KAlSe2 in I4/mcm, -2.4% biaxial strain in the (001) plane
functional: B3LYP
theoretical smallest direct gap: 4.461 eV
median energy of the optical transitions: 7.492 eV

Ga3Al5As3Sb5 in R3m
functional: r2SCAN0+SOC
theoretical smallest direct gap: 1.034 eV

C2H4N2Se2 in P21/c
functional: DD-RSH-CAM+SOC
theoretical smallest direct gap: 3.737 eV

HIrS2 in Pmn21
functional: evGW0@r2SCAN
theoretical smallest direct gap: 1.724 eV
median energy of the optical transitions: 4.748 eV

Cu2CdGeS2Te2 in Fmm2
functional: HSE06 hybrid DFT
theoretical smallest direct gap: 0.858 eV

C7H5Sb in Pc
functional: DFT-LDA
theoretical smallest direct gap: 1.984 eV

SiSe2 in P-3m1, on the lattice of SiS2
functional: HSE06+D3(BJ)
theoretical smallest direct gap: 2.089 eV

CdI2-type SiS2
functional: DFT-LDA
theoretical smallest direct gap: 1.850 eV

epsilon-Bi2O3 in Pccn, -1.2% biaxial strain in the (001) plane
functional: DFT-LDA
theoretical smallest direct gap: 2.211 eV
lab value: unstrained Bi2O3 (β, tetragonal, P-421c): band gap = 2.58 eV

cubic KTaO3, +1% biaxial strain in the (110) plane
functional: r2SCAN meta-GGA
theoretical smallest direct gap: 3.140 eV
lab value: unstrained KTaO3 (Pm-3m): smallest direct gap = 4.35 eV (single crystal, spectroscopic ellipsometry)

CaBi2S4 in I422
functional: MS2
theoretical smallest direct gap: 1.017 eV

C10H8Br2F2N2Ni in P-1, at 0.5 GPa
functional: optPBE-vdW
theoretical smallest direct gap: 1.312 eV

PbSiN2 in I-42d
functional: HSE06 hybrid DFT
theoretical smallest direct gap: 1.607 eV

C7H11NO5 in P-1, -2% uniaxial strain along [010]
functional: RS-DDH
theoretical smallest direct gap: 5.548 eV

YTeF in P63/mmc
functional: HSE06 hybrid DFT
theoretical smallest direct gap: 1.745 eV

Ag3PO4 in Pnma
functional: HSE06+D3(BJ)
theoretical smallest direct gap: 1.793 eV